We ran SevenNet-l3i5+D3(BJ) (machine-learned potential) on GdTeF (P4/nmm) and found that its elastic constant C44 is 39.53 GPa, its Poisson's ratio (Voigt–Reuss–Hill average) is 0.330, its longitudinal acoustic velocity (polycrystalline average) is 3.974 km s⁻¹, its transverse elastic wave velocity in the polycrystal is 2.002 km s⁻¹ and its Debye temperature Θ_D from the average sound velocity is 241.2 K.
When CsYTeSe (R3m) is calculated with PET-MAD-S 1.6 (machine-learned potential), the elastic constant C44 is 19.60 GPa, the Poisson's ratio (Voigt–Reuss–Hill average) is 0.245, the longitudinal acoustic velocity (polycrystalline average) is 3.436 km s⁻¹, the transverse elastic wave velocity in the polycrystal is 1.996 km s⁻¹ and the Debye temperature Θ_D from the average sound velocity is 199.7 K.
We ran MACE-MPA-0 (machine-learned potential) on TiAg2 (P6/mmm) and found that its elastic constant C44 is 16.17 GPa, its Poisson's ratio (Voigt–Reuss–Hill average) is 0.345, its longitudinal acoustic velocity (polycrystalline average) is 3.933 km s⁻¹, its transverse elastic wave velocity in the polycrystal is 1.914 km s⁻¹ and its Debye temperature Θ_D from the average sound velocity is 246.7 K.
When MoAl (P4/nmm) is calculated with PET-OMAD-S (machine-learned potential), the elastic constant C44 is 118.1 GPa, the Poisson's ratio (Voigt–Reuss–Hill average) is 0.294, the longitudinal acoustic velocity (polycrystalline average) is 6.407 km s⁻¹, the transverse elastic wave velocity in the polycrystal is 3.460 km s⁻¹ and the Debye temperature Θ_D from the average sound velocity is 466.2 K.
When Zr2PdSi2 (P4/mbm) is calculated with PET-OMat-S (machine-learned potential), the elastic constant C44 is 113.2 GPa, the Poisson's ratio (Voigt–Reuss–Hill average) is 0.266, the longitudinal acoustic velocity (polycrystalline average) is 6.064 km s⁻¹, the transverse elastic wave velocity in the polycrystal is 3.424 km s⁻¹ and the Debye temperature Θ_D from the average sound velocity is 440.1 K.
We ran PET-OMAD-S (machine-learned potential) on Ga6AsSb5 (P3m1) and found that its elastic constant C44 is 24.03 GPa, its Poisson's ratio (Voigt–Reuss–Hill average) is 0.271, its Vickers hardness H_V from an empirical formula is 4.126 GPa, its longitudinal acoustic velocity (polycrystalline average) is 3.960 km s⁻¹, its transverse elastic wave velocity in the polycrystal is 2.221 km s⁻¹ and its Debye temperature Θ_D from the average sound velocity is 243.7 K.
We ran PET-OMat-S (machine-learned potential) on Co7Al2 (P-3m1) and found that its elastic constant C44 is 59.10 GPa, its Poisson's ratio (Voigt–Reuss–Hill average) is 0.345, its longitudinal acoustic velocity (polycrystalline average) is 5.859 km s⁻¹, its transverse elastic wave velocity in the polycrystal is 2.849 km s⁻¹ and its Debye temperature Θ_D from the average sound velocity is 424.1 K.
We ran PET-MAD-S 1.6 (machine-learned potential) on LiInGeF6 (P312) and found that its elastic constant C44 is 9.36 GPa, its Poisson's ratio (Voigt–Reuss–Hill average) is 0.333, its longitudinal acoustic velocity (polycrystalline average) is 3.504 km s⁻¹, its transverse elastic wave velocity in the polycrystal is 1.752 km s⁻¹ and its Debye temperature Θ_D from the average sound velocity is 236.4 K.
We ran MACE-MPA-0 (machine-learned potential) on Fe3Al2Pb (P-6m2) and found that its elastic constant C44 is 40.40 GPa, its Poisson's ratio (Voigt–Reuss–Hill average) is 0.278, its longitudinal acoustic velocity (polycrystalline average) is 4.796 km s⁻¹, its transverse elastic wave velocity in the polycrystal is 2.661 km s⁻¹ and its Debye temperature Θ_D from the average sound velocity is 343.9 K.
We ran DFT (PBEsol) on B2 CoGa (P = 9 GPa) and found that its elastic constant C44 is 145.0 GPa, its Poisson's ratio (Voigt–Reuss–Hill average) is 0.338, its longitudinal acoustic velocity (polycrystalline average) is 6.097 km s⁻¹, its transverse elastic wave velocity in the polycrystal is 3.015 km s⁻¹ and its Debye temperature Θ_D from the average sound velocity is 453.1 K.
When MgNiAgIn (F-43m) is calculated with DFT (PBEsol), the elastic constant C44 is 62.06 GPa, the direction-averaged Drude plasma frequency is 7.045 eV, the ρ_0λ averaged over transport directions is 8.975 10⁻¹⁶ Ω m² and the Poisson's ratio (Voigt–Reuss–Hill average) is 0.355.
We ran SevenNet-0 (machine-learned potential) on Zr2CO (R-3m) and found that its elastic constant C44 is 82.58 GPa, its Poisson's ratio (Voigt–Reuss–Hill average) is 0.319, its longitudinal acoustic velocity (polycrystalline average) is 6.668 km s⁻¹, its transverse elastic wave velocity in the polycrystal is 3.442 km s⁻¹ and its Debye temperature Θ_D from the average sound velocity is 491.1 K.
We ran PET-MAD-S 1.6 (machine-learned potential) on TiTa2Si2 (P4/mbm) and found that its elastic constant C44 is 127.8 GPa, its Poisson's ratio (Voigt–Reuss–Hill average) is 0.199, its longitudinal acoustic velocity (polycrystalline average) is 5.791 km s⁻¹, its transverse elastic wave velocity in the polycrystal is 3.550 km s⁻¹ and its Debye temperature Θ_D from the average sound velocity is 470.1 K.
When Ga4Al2As5Sb (P3m1) is calculated with PET-OMat-S (machine-learned potential), the elastic constant C44 is 28.61 GPa, the Poisson's ratio (Voigt–Reuss–Hill average) is 0.253, the Vickers hardness H_V from an empirical formula is 5.069 GPa, the longitudinal acoustic velocity (polycrystalline average) is 4.686 km s⁻¹, the transverse elastic wave velocity in the polycrystal is 2.695 km s⁻¹ and the Debye temperature Θ_D from the average sound velocity is 305.4 K.
We ran DFT (PBEsol) on tetragonal BaMoO4 and found that its elastic constant C44 is 27.65 GPa, its maximum phonon frequency at Γ (simulation cell) is 886.2 cm⁻¹, its Poisson's ratio (Voigt–Reuss–Hill average) is 0.325, its longitudinal acoustic velocity (polycrystalline average) is 4.389 km s⁻¹, its transverse elastic wave velocity in the polycrystal is 2.233 km s⁻¹ and its Debye temperature Θ_D from the average sound velocity is 293.6 K. In experiments on it, the Debye temperature is 295 K (calorimetric, relaxation calorimetry at very low temperatures).
When InNiBi (F-43m) is calculated with r2SCAN meta-GGA, the elastic constant C44 is 21.77 GPa, the Poisson's ratio (Voigt–Reuss–Hill average) is 0.343, the longitudinal acoustic velocity (polycrystalline average) is 3.514 km s⁻¹, the transverse elastic wave velocity in the polycrystal is 1.719 km s⁻¹ and the Debye temperature Θ_D from the average sound velocity is 206.1 K.
We ran SevenNet-0 (machine-learned potential) on YZn3As3 (P63/mmc) and found that its elastic constant C44 is 19.35 GPa, its Poisson's ratio (Voigt–Reuss–Hill average) is 0.327, its longitudinal acoustic velocity (polycrystalline average) is 4.125 km s⁻¹, its transverse elastic wave velocity in the polycrystal is 2.091 km s⁻¹ and its Debye temperature Θ_D from the average sound velocity is 249.2 K.
We ran MACE-MPA-0 (machine-learned potential) on Hf3ZrO2S2 (P3m1) and found that its elastic constant C44 is 73.80 GPa, its Poisson's ratio (Voigt–Reuss–Hill average) is 0.353, its longitudinal acoustic velocity (polycrystalline average) is 5.093 km s⁻¹, its transverse elastic wave velocity in the polycrystal is 2.429 km s⁻¹ and its Debye temperature Θ_D from the average sound velocity is 329.5 K.
When Ba2SrY4O9 (R3) is calculated with DFT (PBEsol), the elastic constant C44 is 36.59 GPa, the maximum phonon frequency at Γ (simulation cell) is 632.3 cm⁻¹, the ΔE_mix vs. R3 Sr3Y4O9 and R3 Ba3Y4O9 is 10.20 meV per atom, the Poisson's ratio (Voigt–Reuss–Hill average) is 0.315, the longitudinal acoustic velocity (polycrystalline average) is 5.700 km s⁻¹ and the transverse elastic wave velocity in the polycrystal is 2.960 km s⁻¹.
We ran MACE-MPA-0 (machine-learned potential) on SrHgC2O6 (R-3) and found that its elastic constant C44 is 12.86 GPa, its Poisson's ratio (Voigt–Reuss–Hill average) is 0.426, its longitudinal acoustic velocity (polycrystalline average) is 4.182 km s⁻¹, its transverse elastic wave velocity in the polycrystal is 1.499 km s⁻¹ and its Debye temperature Θ_D from the average sound velocity is 211.1 K.
We ran optPBE-vdW on BaRuF6 (R-3m) and found that its elastic constant C44 is 11.91 GPa, its maximum local spin moment is 1.534 Bohr magnetons, its Poisson's ratio (Voigt–Reuss–Hill average) is 0.361, its longitudinal acoustic velocity (polycrystalline average) is 4.003 km s⁻¹, its transverse elastic wave velocity in the polycrystal is 1.869 km s⁻¹ and its Debye temperature Θ_D from the average sound velocity is 253.9 K.
When BaCaOTe (P63mc) is calculated with SevenNet-0 (machine-learned potential), the elastic constant C44 is 16.98 GPa, the Poisson's ratio (Voigt–Reuss–Hill average) is 0.350, the longitudinal acoustic velocity (polycrystalline average) is 3.639 km s⁻¹, the transverse elastic wave velocity in the polycrystal is 1.746 km s⁻¹ and the Debye temperature Θ_D from the average sound velocity is 184.6 K.
We ran SevenNet-0 (machine-learned potential) on TaNbRu4Co2 (I4/mmm) and found that its elastic constant C44 is 37.55 GPa, its Poisson's ratio (Voigt–Reuss–Hill average) is 0.419, its longitudinal acoustic velocity (polycrystalline average) is 5.093 km s⁻¹, its transverse elastic wave velocity in the polycrystal is 1.900 km s⁻¹ and its Debye temperature Θ_D from the average sound velocity is 266.4 K.
When Mo4SiC2P (P-6m2) is calculated with PET-OMAD-S (machine-learned potential), the elastic constant C44 is 153.7 GPa, the Poisson's ratio (Voigt–Reuss–Hill average) is 0.332, the longitudinal acoustic velocity (polycrystalline average) is 6.456 km s⁻¹, the transverse elastic wave velocity in the polycrystal is 3.235 km s⁻¹ and the Debye temperature Θ_D from the average sound velocity is 466.1 K.
We ran PET-OMAD-S (machine-learned potential) on PdS (P42/mmc) and found that its elastic constant C44 is 13.57 GPa, its maximum phonon frequency at Γ (simulation cell) is 412.7 cm⁻¹, its Poisson's ratio (Voigt–Reuss–Hill average) is 0.420, its longitudinal acoustic velocity (polycrystalline average) is 4.538 km s⁻¹, its transverse elastic wave velocity in the polycrystal is 1.689 km s⁻¹ and its Debye temperature Θ_D from the average sound velocity is 216.4 K.
When LuAgSeTe (R-3m) is calculated with PET-OMat-S (machine-learned potential), the elastic constant C44 is 25.01 GPa, the Poisson's ratio (Voigt–Reuss–Hill average) is 0.369, the longitudinal acoustic velocity (polycrystalline average) is 3.161 km s⁻¹, the transverse elastic wave velocity in the polycrystal is 1.442 km s⁻¹ and the Debye temperature Θ_D from the average sound velocity is 162.1 K.
When Mg3Al2O6 (R3m) is calculated with PET-MAD-S 1.6 (machine-learned potential), the elastic constant C44 is 57.89 GPa, the Poisson's ratio (Voigt–Reuss–Hill average) is 0.338, the longitudinal acoustic velocity (polycrystalline average) is 8.653 km s⁻¹, the transverse elastic wave velocity in the polycrystal is 4.285 km s⁻¹ and the Debye temperature Θ_D from the average sound velocity is 655.0 K.
When Sc3Ni2Zn (P4/mmm) is calculated with PET-OMat-S (machine-learned potential), the elastic constant C44 is 47.61 GPa, the Poisson's ratio (Voigt–Reuss–Hill average) is 0.308, the longitudinal acoustic velocity (polycrystalline average) is 5.264 km s⁻¹, the transverse elastic wave velocity in the polycrystal is 2.773 km s⁻¹ and the Debye temperature Θ_D from the average sound velocity is 360.6 K.
We ran MACE-MPA-0 (machine-learned potential) on Ba3SrTa2S9 (P-3m1) and found that its elastic constant C44 is 16.31 GPa, its Poisson's ratio (Voigt–Reuss–Hill average) is 0.334, its longitudinal acoustic velocity (polycrystalline average) is 3.869 km s⁻¹, its transverse elastic wave velocity in the polycrystal is 1.930 km s⁻¹ and its Debye temperature Θ_D from the average sound velocity is 213.5 K.
We ran DFT (PBEsol) on stannite-type Cu2ZnGeSe4 and found that its elastic constant C44 is 40.20 GPa, its Poisson's ratio (Voigt–Reuss–Hill average) is 0.320, its longitudinal acoustic velocity (polycrystalline average) is 4.374 km s⁻¹, its transverse elastic wave velocity in the polycrystal is 2.251 km s⁻¹ and its Debye temperature Θ_D from the average sound velocity is 270.0 K. Measurements on it find a Debye temperature of 260 K (polycrystal, from elastic constants, from ultrasonic pulse-echo speeds of sound).
When Cd4HgSeTe4 (R3m) is calculated with Stillinger-Weber (force field), the elastic constant C44 is 18.27 GPa, the Poisson's ratio (Voigt–Reuss–Hill average) is 0.303, the longitudinal acoustic velocity (polycrystalline average) is 3.365 km s⁻¹, the transverse elastic wave velocity in the polycrystal is 1.789 km s⁻¹ and the Debye temperature Θ_D from the average sound velocity is 186.3 K.
When Ca2PtAu (Fm-3m) is calculated with r2SCAN meta-GGA, the elastic constant C44 is 30.86 GPa, the Poisson's ratio (Voigt–Reuss–Hill average) is 0.313, the longitudinal acoustic velocity (polycrystalline average) is 3.429 km s⁻¹, the transverse elastic wave velocity in the polycrystal is 1.790 km s⁻¹ and the Debye temperature Θ_D from the average sound velocity is 212.2 K.